Simulation summary

r²SCAN+rVV10 predicts that C2H2AgN3 (space group P-1, no. 2) has a calculated direct band gap of 3.70 eV.
HSE06 predicts that Dy2ErIn3Te6 (space group C2/m, no. 12) (remark: 4f levels left out) has a calculated direct band gap of 0.87 eV.
HSE06 predicts that CaSn$_{3}$Te$_{4}$ (space group I4/mmm, no. 139) has a calculated direct band gap of 0.40 eV, a calculated band gap including spin-orbit coupling of 0.13 eV and a calculated minimum vertical band gap in the presence of SOC of 0.13 eV.
HSE06 gives SrCuScTe$_{3}$ (space group P2$_{1}$/m, no. 11) a calculated direct band gap of 0.84 eV, a calculated band gap including spin-orbit coupling of 0.68 eV and a calculated minimum vertical band gap in the presence of SOC of 0.68 eV.
HSE06 predicts that Sr$_{3}$ScP$_{3}$ (space group P2$_{1}$/c, no. 14) has a calculated direct band gap of 2.36 eV and a calculated band gap including spin-orbit coupling of 2.35 eV.
r²SCAN+rVV10 predicts that C$_{20}$H$_{24}$CuN$_{2}$O$_{4}$ (space group P$\bar{1}$, no. 2) has a calculated direct band gap of 2.28 eV.
HSE06 predicts that PbCo$_{2}$(HPO$_{3}$)$_{3}$ (space group Cm, no. 8) has a calculated direct band gap of 4.62 eV and a calculated band gap including spin-orbit coupling of 4.48 eV.
r²SCAN+rVV10 predicts that C8H6N2O3 (space group P21/c) has a calculated direct band gap of 2.04 eV.
HSE06 gives SrEuF$_{4}$ (space group P4/mmm, no. 123) a calculated direct band gap of 2.65 eV.
r²SCAN+U gives CeCrZrO6 (space group P42nm) a calculated direct band gap of 0.75 eV.
HSE06 predicts that KLi$_{2}$CuI$_{4}$ (space group I$\bar{4}$2m, no. 121) has a calculated direct band gap of 4.08 eV, a calculated band gap including spin-orbit coupling of 3.86 eV and a calculated minimum vertical band gap in the presence of SOC of 3.86 eV.
HSE06 predicts that 21R hexagonal perovskite Ba$_{7}$Ca$_{2}$Mn$_{5}$O$_{20}$ has a calculated direct band gap of 2.75 eV.
HSE06 predicts that RbNaPoCl6 (space group P312) has a calculated direct band gap of 4.60 eV, a calculated band gap including spin-orbit coupling of 3.21 eV and a calculated minimum vertical band gap in the presence of SOC of 3.21 eV.
HSE06 gives sainfeldite (Ca$_{5}$(HAsO$_{4}$)$_{2}$(AsO$_{4}$)$_{2}$·4H$_{2}$O) a calculated direct band gap of 6.05 eV and a calculated band gap including spin-orbit coupling of 6.03 eV.
HSE06 gives La3Ga5SnO14 (space group P321) a calculated direct band gap of 5.27 eV, a calculated band gap including spin-orbit coupling of 5.16 eV and a calculated minimum vertical band gap in the presence of SOC of 5.25 eV. When it is measured, the band gap is 4.6 eV (UV-vis absorption edge) and the band gap is 4.6 eV (langasite family).
HSE06 gives CsBaPS$_{4}$ (space group Pnma, no. 62) a calculated direct band gap of 3.42 eV and a calculated band gap including spin-orbit coupling of 3.39 eV.